Computed values

Sc3NiZn2 (P2/m) by r2SCAN+rVV10 → volume 17.3 Å3/atom
ZnBeTe2 (Pna21) by PBEsol → volume 24.8 Å3/atom
Ga3Sr2 (Cmcm) by r2SCAN → volume 27.9 Å3/atom
SnTaTi2 (P4/mmm) by PBEsol → volume 17.6 Å3/atom
ScGa5N6 (C2/m) by r2SCAN → volume 9.8 Å3/atom
Al4PAs2Sb (I-42m) by HSE06 → volume 23.7 Å3/atom
Cd2SePo (I-42d) by HSE06 → volume 33.4 Å3/atom
CoFe2 (P-6m2) by PBEsol → volume 9.8 Å3/atom
YCa8 (I4/mmm) by SevenNet-0 (machine-learned potential) → volume 40.6 Å3/atom
La4SeS3 (Pm-3m) by r2SCAN → volume 26.3 Å3/atom
CeLi3Sb2 (P-3m1) by r2SCAN → volume 22.9 Å3/atom
ordered Ba1.5Sr2.5CaZn (Imm2) by PBEsol → volume 43.3 Å3/atom
AgScCaSrTe4 (P2/m) by PBEsol → volume 29.4 Å3/atom
SrLa4Se5 (I4/mmm) by r2SCAN → volume 28.8 Å3/atom
rock salt TaC by PBEsol → volume 10.9 Å3/atom; vs experiment: volume = 11.04 Å³/atom (diffraction)
GaAlHgTe2Se2 (P1) by LDA → volume 28.0 Å3/atom
Sn2SiSe2S2 (Cm) by HSE06 → volume 30.4 Å3/atom
SnPb5SeTe3S2 (Pm) by PBEsol → volume 30.6 Å3/atom
Ca2MgNi2 (Immm) by PET-OMat-S (machine-learned potential) → volume 20.9 Å3/atom
NiHf2C (Cmcm) by MACE-MPA-0 (machine-learned potential) → volume 14.4 Å3/atom
Pt2V3 (Fmmm) by PBEsol → volume 13.7 Å3/atom
Rb3SF (Pm-3m) by PBEsol → volume 29.2 Å3/atom
Al2Ni2Co (I4/mmm) by PBEsol → volume 11.2 Å3/atom
SnZrTi2Pb4O12 (Fmm2) by HSE06 → volume 13.5 Å3/atom